First-principles data

DFT (PBEsol) predicts that tetragonal NaLaTi$_{2}$O$_{6}$ (I$\bar{4}$2m, no. 121) (at 4 GPa) has a lattice parameter a of 5.363 angstrom, a c of 7.754 angstrom, a density ρ of 5.266 g/cm3, a mean NN distance of 2.040 angstrom, a shortest O–neighbor distance in the first coordination shell of 1.934 angstrom and a maximum distance from O to its first-shell neighbors of 1.939 angstrom.

PET-OMAD-S (machine-learned potential) predicts that fcc Ir (Fm-3m) (at 5 GPa) has a volume of 13.9 Å^3/atom. In experiments on Ir (Fm-3m) at ambient pressure, the volume is 14.15 Å³/atom (diffraction).

r2SCAN meta-GGA predicts that RbLuSn2O6 (Amm2) (at 1.5 GPa) has a lattice parameter a of 8.072 angstrom, a b-axis lattice constant of 5.682 angstrom, a c of 5.803 angstrom, a density ρ of 7.410 g/cm3, a mean NN distance of 2.126 angstrom and an average of the 20 shortest interatomic distances from the Rb site of 3.213 angstrom.

r2SCAN meta-GGA gives orthorhombic In$_{2}$Ga$_{4}$AlSb$_{7}$ (Imm2, no. 44) an electron band mass of 0.03 m0.